Simulation summary

Q: What does r2SCAN give for TiNiGe in Pnma?
A: The volume is 13.7 Å³/atom.

Task: estimate the r2SCAN result for Sr₂Cu₂HfS₅ in C2/m.
Answer: volume 20.6 Å³/atom

Task: estimate the r2SCAN result for ordered CuAlSe₀.₅S₁.₅ in C2.
Answer: volume 19.1 Å³/atom

Q: What does r2SCAN give for a random alloy of AgAl0.733Sc0.267O2 in R-3m?
A: The volume is 11.7 Å³/atom.

Task: estimate the r²SCAN+rVV10 result for a random solid solution of MoS₁.₂₆₇Te₀.₇₃₃ in P6₃/mmc.
Answer: volume 21.3 Å³/atom

Task: estimate the r²SCAN+U result for NiAl2O4 in Imma.
Answer: volume 9.5 Å³/atom

Task: estimate the r2SCAN result for CaMgPt in Pnma.
Answer: volume 21.6 Å³/atom

Q: What does r2SCAN give for Ta₄GaC₃ in P6₃/mmc?
A: The volume is 12.7 Å³/atom.

Q: What does r2SCAN give for a random solid solution of Sr₂Ru₀.₂₆₇Rh₀.₇₃₃O₄ in I4/mmm?
A: The volume is 13.7 Å³/atom.

Task: estimate the r2SCAN result for ZrRuAs in P-62m.
Answer: volume 16.4 Å³/atom

Q: What does r²SCAN+rVV10 give for CAs₂O₅ in P1?
A: The volume is 13.9 Å³/atom.

Task: estimate the r2SCAN result for a random solid solution of AgGa₀.₅Al₀.₅O₂ in R-3m.
Answer: volume 11.5 Å³/atom

Task: estimate the r²SCAN+rVV10 result for a random solid solution of ZrSe₁.₈₇₅S₁.₁₂₅ in P2₁/m.
Answer: volume 23.0 Å³/atom

Experiment gives CaGa2O4 (Pna21) a volume of 12.69 Å³/atom (diffraction).
Task: estimate the r2SCAN result for CaGa2O4 in Pna21.
Answer: volume 13.0 Å³/atom

Q: What does r2SCAN give for a random solid solution of CuGa₀.₈₇₅B₀.₁₂₅Se₂ in I-42d?
A: The volume is 21.2 Å³/atom.

Task: estimate the r2SCAN result for a random alloy of Nb1.25Mo0.75O5 in C2/c.
Answer: volume 11.9 Å³/atom

Q: What does r²SCAN+rVV10 give for LaScSb in I4/mmm?
A: The volume is 28.6 Å³/atom.

Q: What does r2SCAN give for a random solid solution of Ga₁.₈₇₅Lu₀.₁₂₅O₃ in C2/m?
A: The volume is 10.7 Å³/atom.

Q: What does r2SCAN give for a random solid solution of Ag₀.₅Hf₀.₅ in P6₃/mmc?
A: The volume is 19.5 Å³/atom.

Task: estimate the r²SCAN+rVV10 result for Nb₂RhS₆ in C2/m.
Answer: volume 19.2 Å³/atom

Task: estimate the r2SCAN result for a random alloy of Co0.733Rh0.267Al in Pm-3m.
Answer: volume 11.9 Å³/atom

Task: estimate the r²SCAN+rVV10 result for TiTaSe in P4/nmm.
Answer: volume 18.5 Å³/atom

Task: estimate the r2SCAN result for a random solid solution of Y₁.₅Sc₄.₅WO₁₂ in R-3.
Answer: volume 11.9 Å³/atom

Task: estimate the r2SCAN result for a random solid solution of Al₁.₉₅₈Lu₀.₀₄₂O₃ in R-3c.
Answer: volume 8.6 Å³/atom

Task: estimate the r2SCAN result for Ti8N5 in P-4m2.
Answer: volume 11.5 Å³/atom

Q: What does r²SCAN+rVV10 give for BaSrZn in P4/nmm?
A: The volume is 39.4 Å³/atom.

Q: What does r²SCAN+rVV10 give for a random solid solution of Cd₀.₉₃₈Sn₀.₀₆₂S in P6₃mc?
A: The volume is 25.3 Å³/atom.

Q: What does r2SCAN give for Ba₂NbO₄ in I4/mmm?
A: The volume is 16.1 Å³/atom.

Q: What does r2SCAN give for ordered Ga₀.₂₅Al₀.₇₅As in P-43m?
A: The volume is 22.9 Å³/atom.

Q: What does r²SCAN+rVV10 give for PdCrTe₄ in P2/m?
A: The volume is 25.5 Å³/atom.

In experiments on TaTe4 (P4cc), the volume is 28.89 Å³/atom (diffraction).
Q: What does r²SCAN+rVV10 give for tantalum tetratelluride in P4/ncc?
A: The volume is 29.6 Å³/atom.

In experiments on Mn3P (I-4), the volume is 12.13 Å³/atom (diffraction).
Q: What does r2SCAN give for Mn₃P in I-4?
A: The volume is 13.1 Å³/atom.